DFT results

[PET-OMAD-S (machine-learned potential)] IrRhZnAl [F-43m]: volume per atom = 13 Å3/atom
[hybrid DFT (HSE06)] orthorhombic Cu2Ga6AsP3Te4 [Fmm2, No. 42]: volume per atom = 24 Å3/atom
[DFT (PBEsol)] orthorhombic FePd2S2 [Ibam, No. 72]: volume per atom = 14 Å3/atom
[DFT (r2SCAN)] monoclinic Mg2Ga2Al3 [C2/m, No. 12]: volume per atom = 18 Å3/atom
[rVV10] monoclinic PbGeSe2 [Cm, No. 8]: volume per atom = 29 Å3/atom
[PET-OMAD-S (machine-learned potential)] triclinic GaB4As3PSb [P1, No. 1]: volume per atom = 15 Å3/atom
[DFT (PBEsol)] Ge4SeS3 [Pm]: volume per atom = 20 Å3/atom
[DFT (PBEsol)] rhombohedral Ca2Pd6Si [R-3m, No. 166]: volume per atom = 17 Å3/atom
[SevenNet-0 (machine-learned potential)] rhombohedral AgIn12Bi6 [R-3, No. 148] (remark: doubtful: it relaxed to a cell whose proportions differ from the given one's by over 8%): volume per atom = 30 Å3/atom
[DFT (r2SCAN)] Zn4In4GaGe3 [P1]: volume per atom = 20 Å3/atom
[MACE-MPA-0 (machine-learned potential)] Co2RhNiAgAl5 [Amm2]: volume per atom = 13 Å3/atom
[DFT (PBEsol)] tetragonal FeCoNi8 [P4/m, No. 83]: volume per atom = 10 Å3/atom
[DFT (r2SCAN)] rhombohedral Y4PdAg2Ga [R-3m, No. 166]: volume per atom = 23 Å3/atom
[DFT (r2SCAN)] PtO2 [Pa-3]: volume per atom = 10 Å3/atom
[r2SCAN+rVV10] monoclinic PdGeSe3 [C2/m, No. 12]: volume per atom = 24 Å3/atom
[DFT (PBEsol)] tetragonal ScNi2P2 [I4/mmm, No. 139]: volume per atom = 13 Å3/atom
[DFT (r2SCAN)] MgAg2Zn [Fm-3m]: volume per atom = 17 Å3/atom; vs lab value: volume = 16.78 Å³/atom (diffraction)
[DFT (r2SCAN)] orthorhombic Pd8InSn2 [Immm, No. 71]: volume per atom = 17 Å3/atom
[HSE12s] tetragonal CdRh4Zn2Ge [P4/mmm, No. 123]: volume per atom = 14 Å3/atom
[DFT (PBEsol)] tetragonal VRh3Ga2 [P4/mmm, No. 123]: volume per atom = 13 Å3/atom
[PET-MAD-S 1.6 (machine-learned potential)] monoclinic Y6GeTe3Se2 [C2/m, No. 12]: volume per atom = 27 Å3/atom
[DFT (r2SCAN)] triclinic HgZn2SSe2 [P1, No. 1]: volume per atom = 24 Å3/atom
[hybrid DFT (HSE06)] monoclinic YInSe3 [P21/m, No. 11]: volume per atom = 31 Å3/atom
[DFT (r2SCAN)] tetragonal SnPtO4 [I41md, No. 109]: volume per atom = 11 Å3/atom